Calculated properties

PBEsol gives As3Sc4Se (Cmmm, orthorhombic) a V/N of 19.8 Å³ per atom.
PET-MAD-S 1.6 (machine-learned potential) gives Ru6TaW (P-6m2, hexagonal) a V/N of 14.2 Å³ per atom.
PBEsol predicts that AsLiSr (P-6m2, hexagonal) has a V/N of 23.5 Å³ per atom. Experimentally, AsLiSr (Pnma) has a volume of 23.13 Å³/atom (295 K, diffraction).
MS-PBEl gives CuPdS2 (Pmna, orthorhombic) a V/N of 18.6 Å³ per atom.